Simulation summary

Experimentally, Y (P63/mmc) has a volume of 33.79 Å³/atom (diffraction). With PBE, we obtain for hcp Y (space group P63/mmc) an atomic volume of 32.9 Å3/atom. With PET-OMat-S (machine-learned potential), we obtain for FeCoPtNi (space group Pmm2) an atomic volume of 12.4 Å3/atom. Calculations on InAlSeTe (space group P3m1) with LDA yield an atomic volume of 28.5 Å3/atom. Calculations on TiSnSe4 (space group P3m1) ((0001) biaxial strain, ε = +2%) with LDA yield an atomic volume of 23.2 Å3/atom. In the lab, unstrained TiH2 (Fm-3m) shows a volume of 7.42 Å³/atom (diffraction). With PET-OMat-S (machine-learned potential), we obtain for fluorite-type titanium hydride ((110) biaxial strain, ε = -0.75%) an atomic volume of 7.2 Å3/atom. Calculations on Sn3Si2GeO12 (space group P2) (at 2.5 GPa) with r²SCAN yield an atomic volume of 13.1 Å3/atom. Experiment gives unstrained NbN (P-6m2) a volume of 10.44 Å³/atom (diffraction). With PBE, we obtain for WC-type niobium nitride ((0001) biaxial strain, ε = -4.5%) an atomic volume of 10.1 Å3/atom. In experiments on unstrained SrNb2O6 (P21/c), the volume is 13.18 Å³/atom (diffraction). Calculations on strontium metaniobate (space group P4/mmm) ((001) biaxial strain, ε = +0.75%) with PET-OMat-S (machine-learned potential) yield an atomic volume of 14.5 Å3/atom. Calculations on ordered Sn0.125Ge0.625Si0.25 (space group R3m) ((0001) biaxial strain, ε = +0.75%) with LDA yield an atomic volume of 22.8 Å3/atom. Measurements on Al (Fm-3m) at ambient pressure find a volume of 16.60 Å³/atom (diffraction). Calculations on fcc aluminum (at 4 gigapascals) with r²SCAN yield an atomic volume of 15.3 Å3/atom. With PET-OMat-S (machine-learned potential), we obtain for ordered CsSn0.5Ge0.5I3 (space group P4/m) an atomic volume of 46.1 Å3/atom. With optB86b-vdW, we obtain for PbSnSSe (space group Pmm2) ((001) biaxial strain, ε = -2.25%) an atomic volume of 26.7 Å3/atom.